Ag2TiO3 (C2/c): calculated and measured properties

Volume: calculated: r²SCAN+U 13.45 Å³/atom; HSE06 13.62 Å³/atom; r²SCAN 13.3 Å³/atom; r²SCAN+rVV10 12.92 Å³/atom; HSEsol 13.09 Å³/atom | experiment: 13.18 Å³/atom (diffraction)